Computed values

formula  symmetry  case  experiment  method  calculated VBM–CBM gap [eV]
rhombohedral cadmium(II) chloride (CdCl₂)  R3̄m, #166  +1% equibiaxial strain in (0001)  unstrained CdCl2 (R-3m): band gap 6.4 eV (single crystal, near-normal-incidence reflectance)  HSE06@PBE  4.64